Formula	Symmetry	Case	Functional	Result	lab value
Na2CoFeO4	P-3m1	-	SevenNet-0 (machine-learned potential)	Hill-averaged shear modulus GH 37.29 GPa; polycrystalline Young's modulus (Hill) 98.78 GPa; stiffness matrix element C11 171.4 GPa; stiffness matrix element C12 90.14 GPa; stiffness matrix element C13 38.42 GPa; stiffness matrix element C33 173.4 GPa	-
Hg2ZnSTe2	P3m1, trigonal	cell parameters taken from CdHg2STe2	PBEsol	Hill-averaged shear modulus GH 17.02 GPa; polycrystalline Young's modulus (Hill) 43.67 GPa; stiffness matrix element C11 57.56 GPa; stiffness matrix element C12 21.04 GPa; stiffness matrix element C13 18.52 GPa; stiffness matrix element C33 71.76 GPa	-
NiRuMnGe	F-43m, cubic	-	MACE-MPA-0 (machine-learned potential)	Hill-averaged shear modulus GH 42.91 GPa; polycrystalline Young's modulus (Hill) 120.2 GPa; stiffness matrix element C11 224.0 GPa; stiffness matrix element C12 192.2 GPa; stiffness matrix element C44 81.32 GPa; Poisson's ratio (Hill) 0.401	-
Ga2CuMn	P4/mmm, tetragonal	-	PET-OMat-S (machine-learned potential)	Hill-averaged shear modulus GH 46.34 GPa; polycrystalline Young's modulus (Hill) 122.1 GPa; stiffness matrix element C11 188.6 GPa; stiffness matrix element C12 53.18 GPa; stiffness matrix element C13 93.48 GPa; stiffness matrix element C33 144.4 GPa	-
PbGe7	Pmm2, orthorhombic	-	PET-OMat-S (machine-learned potential)	Hill-averaged shear modulus GH 31.54 GPa; polycrystalline Young's modulus (Hill) 78.06 GPa; Poisson's ratio (Hill) 0.238; polycrystalline longitudinal elastic wave velocity vl 4.017 km/s; shear sound speed (polycrystalline) 2.356 km/s; θD from elastic constants 262.0 K	-
gray Se	-	-	PET-MAD-S 1.6 (machine-learned potential)	Hill-averaged shear modulus GH 4.65 GPa; polycrystalline Young's modulus (Hill) 11.63 GPa; stiffness matrix element C11 6.43 GPa; stiffness matrix element C12 2.10 GPa; stiffness matrix element C13 6.34 GPa; stiffness matrix element C33 59.45 GPa	shear modulus 9 GPa, Young's modulus 23.4 GPa (hexagonal, isotropic average of single-crystal elastic constants, ultrasonics), C11 19.8 GPa (at room temperature, on a single crystal), C12 7.1 GPa (hexagonal, single crystal, 300 K), C13 26.2 GPa (hexagonal, single crystal, 300 K), C33 74.1 GPa
ordered Hf0.75Ti0.25Se2	Pmm2, orthorhombic	-	PBE	Hill-averaged shear modulus GH 8.48 GPa; polycrystalline Young's modulus (Hill) 20.89 GPa; Poisson's ratio (Hill) 0.232; polycrystalline longitudinal elastic wave velocity vl 2.077 km/s; shear sound speed (polycrystalline) 1.228 km/s	-
CSi9	R3m, rhombohedral	-	PET-MAD-S 1.6 (machine-learned potential)	Hill-averaged shear modulus GH 60.50 GPa; polycrystalline Young's modulus (Hill) 150.8 GPa; stiffness matrix element C11 172.2 GPa; stiffness matrix element C12 58.53 GPa; stiffness matrix element C13 51.90 GPa; stiffness matrix element C33 228.3 GPa	-